tetragonal HfZr2Cu in P4/mmm, #123 ((001) biaxial strain, ε_∥ = +1.6%, ε_⊥ = 0) was studied in optB88-vdW, where its calculated band gap equals 0.00 eV.
HfNbRuCu in Pmmm was studied in WC, where its calculated band gap equals 0.00 eV.
trigonal MgZn2S3 in P3m1, #156 was studied in HSE12, where its calculated band gap equals 3.93 eV.
trigonal Hf2ZrSe2Te4 in P3m1, #156 (+0.8% strain applied along the [11-20] axis) was studied in rVV10, where its calculated band gap equals 0.00 eV.
PbGe3Si in Imm2 (+1.5% uniaxial strain along [010]) was studied in r2SCAN+SOC, where its calculated band gap equals 0.00 eV.
Within LDA, InGeGaTe3 in P3m1 is found to have a calculated band gap of 0.00 eV.
tetragonal MoNi6Zn in P4/mmm, #123 was studied in r2SCAN-L, where its calculated band gap equals 0.00 eV.
Within PBEsol, Cu3Ni2 in C2/m is found to have a calculated band gap of 0.00 eV.
Heusler ScCu2In in Fm-3m (+1% biaxial strain in the (001) plane) was studied in WC, where its calculated band gap equals 0.00 eV.
rhombohedral Y2Co3Al in R-3m, #166 was studied in HSE06, where its calculated band gap equals 0.00 eV.
Within HSE12, Ba2RhCu2 in R-3m is found to have a calculated band gap of 0.00 eV.
Within r2SCAN+rVV10, L10 MnAl (+0.5% strain applied along the [100] axis) is found to have a calculated band gap of 0.00 eV.
Within HSE06, orthorhombic Ca3SeSi3 in Cmmm, #65 is found to have a calculated band gap of 0.00 eV.
orthorhombic Sr3SnO4 in Amm2, #38 was studied in GW (G0W0 from PBE), where its calculated band gap equals 3.11 eV.
Sr2CoZnO2Se2 in P3m1 (-1% uniaxial strain along [11-20]) was studied in LC-ωPBE (remark: not the ground state), where its calculated band gap equals 7.33 eV.
Within GLLB-SC, β-cristobalite-type GeO2 in I-42d, #122 ((001) plane strained biaxially by +2%) is found to have a calculated band gap of 6.92 eV. In the lab, unstrained GeO2 (rutile, P42/mnm) shows a band gap of 4.68 eV (10 K, optical absorption).